Formula	Space group	Theory	Theoretical energy band gap [eV]	experiment
Ba$_2$ZnTeO$_6$	R$\bar{3}$m, #166	HSE06	4.00	band gap = 3.52 eV (12-layer polytype, powder, UV-visible absorption)
AgCdScI$_6$	P312, #149	evGW0	2.65	-